Computed values

| compound | symmetry | system | functional | remark | result | experiment |
|---|---|---|---|---|---|---|
| LiBiF4 | I41/a | (101) surface, 14.3 Å film | DFT-PBEsol | - | IP 6.85 eV | - |
| Y3Zn2Ga | P4/mmm | neutral Zn vacancy, 24-atom cell, from the pure elements | DFT-PBEsol | - | defect formation enthalpy ΔHf 1.37 eV | - |
| In8Te2Se3S3 | Cm | 2D sheet, 1 layer | HISS | doubtful | IP 6.22 eV | - |
| CoC4N2H8O4 | C2/m | sheet, 2 layers | HISS | - | calculated VBM–CBM gap 4.74 eV | - |
| AuCu2Sn4 | - | (0001) film, about 9 Å thick (on the ordered crystal's own axes), with Bi for the outermost Sn | hybrid DFT (HSE06) | - | work function 4.31 eV | - |
| HfGeSe | P4/nmm | (100) surface, 11.1 Å film | hybrid DFT (HSE06) | - | E_vac − E_CBM 4.28 eV | - |
| Ga2AlN3 | Cc | - | WC | - | calculated largest gap near EF 2.701 eV; calculated ε(lowest unoccupied) − ε(highest occupied) 2.701 eV | Ga2AlN3 (alloy, P63mc): band gap 4.09 eV (film, photoluminescence peak) |
| CdSiN2 | I-42d | - | HISS+SOC | - | calculated Eg^dir 4.404 eV | - |